Q: What does r2SCAN meta-GGA give for Nb2VC2 [R3m]?
A: The bulk modulus is 245 GPa.

Q: What does r2SCAN meta-GGA give for Ra3Mo2O9 [R-3c]?
A: The bulk modulus is 72 GPa.

Q: What does r2SCAN+rVV10 give for ScRh5 [Cmmm]?
A: The bulk modulus is 232 GPa.

Q: What does r2SCAN+rVV10 give for Zn4B6O13 [I-43m]?
A: The bulk modulus is 205 GPa.
Experiment gives it a bulk modulus of 196 GPa (from ultrasonic elastic constants).

Q: What does r2SCAN meta-GGA give for In9Ru4Nd11 [Cmmm]?
A: The bulk modulus is 63 GPa.

Task: estimate the r2SCAN meta-GGA result for CdHgMg2S4 [I-42m].
Answer: bulk modulus 59 GPa

Q: What does r2SCAN meta-GGA give for PdPbF6 [R-3]?
A: The bulk modulus is 19 GPa.

Task: estimate the r2SCAN+U result for V3SrO7 [Pmmn].
Answer: bulk modulus 53 GPa

Task: estimate the r2SCAN+U result for columbite nickel niobate.
Answer: bulk modulus 166 GPa

Task: estimate the r2SCAN meta-GGA result for NdPd2O4 [I41/a].
Answer: bulk modulus 166 GPa

Task: estimate the r2SCAN meta-GGA result for B20 iron germanide [P213].
Answer: bulk modulus 106 GPa
Measurements on it find a bulk modulus of 130 GPa (cubic B20, 295 K, high-pressure synchrotron powder diffraction).

Task: estimate the r2SCAN+rVV10 result for ScBi2Se4Cl [C2/m].
Answer: bulk modulus 35 GPa

Task: estimate the r2SCAN meta-GGA result for Ca5P3O12 [P63/m].
Answer: bulk modulus 67 GPa

Q: What does r2SCAN meta-GGA give for HgNa2SiO4 [I-42m]?
A: The bulk modulus is 82 GPa.

Task: estimate the r2SCAN meta-GGA result for Zn5SeS4 [I-4m2].
Answer: bulk modulus 76 GPa

Q: What does r2SCAN meta-GGA give for NiCo7Si16 [Fm-3m]?
A: The bulk modulus is 196 GPa.